Simulation summary

- GaAlB2N4 [Amm2], +1.6% biaxial strain in the (001) plane, other dimensions held: HSE06+BSE n(589 nm) with excitonic effects 2.305
- Mg2SrP2 [P-3m1, #164]: HSE06 hybrid DFT calculated bandgap energy 2.14 eV
- ZnAg2Sc3 [P4/mmm, #123]: MS-PBEl cell volume per atom 19.7 Å³ per atom
- In3AuCo [P3m1, #156], at 3 GPa: v2-sregTM calculated bandgap energy 0.00 eV
- cotunnite hafnia [Pnma, #62], -3% uniaxial strain along [010], other dimensions held: DFT (PBEsol) static relative permittivity 22.6 [experimental value: unstrained HfO2 (phase not stated): static permittivity = 25 (bulk value)]
- Ti2Bi [I4/mmm]: HSE06 hybrid DFT softest optical mode frequency at q = 0 (negative if unstable) 70.80 1/cm
- bismuth selenoiodide [P21/m, #11]: DFT-LDA cell volume per atom 33.7 Å³ per atom [experimental value: BiSeI (Pnma): volume = 32.34 Å³/atom (293 K, diffraction)]
- Y2SiTe [P4/mmm, #123]: HSE06 hybrid DFT cell volume per atom 27.0 Å³ per atom
- Sn2Cd2HgTe5 [Imm2, #44]: DFT-LDA (remark: doubtful) density of states N(E) averaged over approximately E_F ± 0.2 eV 0.271 states/eV per atom
- B3N2P [Imm2, #44]: GFN1-xTB (tight binding) CBM effective mass 0.65 m0
- Si2Sb2TeSe5 [P1, #1], at 3 GPa: r²SCAN+D3(BJ) unit-cell edge length a 6.641 Å, lattice parameter b 6.690 Å, c-axis length 7.554 Å, D_calc 5.429 g/cm^3, mean nearest-neighbour distance 2.413 Å, distance from antimony to the closest atom in its first coordination shell 2.855 Å
- GaInCu2Te4 [I-42m, #121]: N12 (remark: doubtful: the gap is so narrow that the bands may be crossed or inverted) calculated bandgap energy 0.05 eV [experimental value: GaInCu2Te4 (alloy, I-42d): band gap = 1.27 eV (film, optical absorption)]
- Sn2Cu [Fm-3m, #225]: MS-B86bl cell volume per atom 22.1 Å³ per atom
- Al3Ni2Cu [P4/mmm, #123]: PET-OMAD-S (machine-learned potential) bulk modulus 142 GPa
- Ge2As2Te5 [P-3m1, #164], -2.4% biaxial strain in the (10-10) plane, other dimensions held: r²SCAN+rVV10 mean nearest-neighbour distance 2.848 Å, distance from germanium to the closest atom in its first coordination shell 2.884 Å, maximum first-shell bond length around germanium 2.932 Å
- Ni5Re [P-62m, #189]: vdW-DF-cx cell volume per atom 11.1 Å³ per atom